crystal & symmetry & case & theory & remark & result & measured \\
\hline
Na₂Au (110) surface & #140 & alt. termination & DFT (PBE) & - & surface formation energy 0.4 J/m2 & - \\
homoepitaxial growth of Ag on Ag(100) at 330 K with a flux of 2 ML s⁻¹ & - & - & PBE barriers and bonds in kinetic Monte Carlo & - & decimal logarithm of the island density per square centimetre 12.54; bare area fraction of the seed at θ = 1 ML 8.28 % & - \\
Mo₂AlB₂ (110) surface & #127 & - & RPBE & on the Mo side of (110), nearest to B and Mo & RPBE dissociative adsorption energy of N₂ (adjacent fragments) -1.96 eV & - \\
layer of Ga₄P₃Sb 0.8 micrometers thick with 1 × 10¹⁶ dopants per cubic centimeter & - & - & DFT (PBEsol) & - & energy relative to the constituent binaries 60.5 meV atom⁻¹ & - \\
TiGe₂N₄ & #164 & - & DFT (r2SCAN) & - & electronic part of the relative permittivity at the r²SCAN level 7.30 & - \\
Fe₂TlAs₂ & #63 & - & DFT (r2SCAN) & - & formation energy -0.1 eV/atom & - \\
Th₄C₃O & #221 & - & DFT (PBE) & - & formation energy -0.9 eV/atom & - \\
ZrGeO4 & I41/amd & - & DFT (r2SCAN) & - & calculated minimum direct band gap 5.12 eV & - \\
Pr₃Pd₆Ga₂ & #71 & - & DFT (r2SCAN) & - & crystallographic density D_x 9.04 g/cm3; E_hull (compound itself excluded from the hull) 38 meV atom⁻¹; density of states at the Fermi level 0.49 per eV per atom & - \\
Ni3Ag4Ge & P-3 & no spin & r²SCAN+rVV10 & - & crystallographic density D_x 10.00 g/cm3; crystal binding energy relative to isolated atoms 3.97 eV/atom; density of states at the Fermi level 0.475 per eV per atom & - \\
H-Si-Si(O)(O)-NH₂ dimer configuration & - & - & DFT (PBE) & - & steric and strain contribution to the energy 0.63 eV per dimer; ionization energy 3.94 eV & - \\
CaNiGe & #62 & - & r²SCAN+rVV10 & - & magnetic moment per atom 0.0 Bohr magnetons per atom & - \\
Ba₂EuO₃ & #164 & - & DFT (r2SCAN) & - & site magnetic moment (max.) 6.59 μB; saturation magnetization 0.00 T; abs(P(E_F)) 0.0 %; E(lowest non-FM order) − E(FM) -5 meV per magnetic atom & - \\
Si: silicon with 1 C, 1 P and 1 H added, and 1 Si removed, in charge state +2, structure c71c86 & - & - & our DFT code (PBEsol) & - & E − E_initial -1.19 eV & - \\
Sc₂O₂ICl (001) surface & #59 & - & r²SCAN+rVV10 & - & semi-local DFT ionization potential (IP) 6.28 eV; electron affinity E_ea calculated with a semilocal XC functional 3.99 eV & - \\
NiAuSn₂ & #164 & - & DFT (r2SCAN) & - & magnetic moment per atom 0.0 Bohr magnetons per atom & - \\
Hf₂Au & #139 & - & r²SCAN+rVV10 & - & V/N 20 Å3/atom & volume = 20.19 Å³/atom (diffraction) \\
Ca₃Zr₂Nb₂N₈ & #5 & - & DFT (LDA) & - & V/N 13 Å3/atom & - \\
Ca₂ErCuH₂ & #99 & - & DFT (r2SCAN) & 4f moments left out & magnetic moment per atom 0.1 Bohr magnetons per atom & - \\
CePa₂ (101̄0) surface & #191 & - & DFT (PBE) & - & surface formation energy 1.3 J/m2 & - \\
LiZnAlF6 & P312 & - & DFT (r2SCAN) & - & formation energy -3.3 eV/atom & - \\
HfPt₃ (101̄3) surface & #194 & - & DFT (r2SCAN) & - & workfunction 4.8 eV & - \\
B-doped diamond (C) with a dopant concentration of 10^19.4 cm⁻³, annealed at 575 °C after growth at 1700 °C and a hydrogen pressure of 10^−3 bar & - & - & VASP (PBEsol with hybrid band edges) & hydrogen from H2 or its compound with the anion, whichever gives it the lower chemical potential; an upper limit & log10 of the compensating charge concentration in cm⁻³ 12 & - \\
Re47Sn & P-62m & - & DFT (PBEsol) & - & V/N 15 Å3/atom & - \\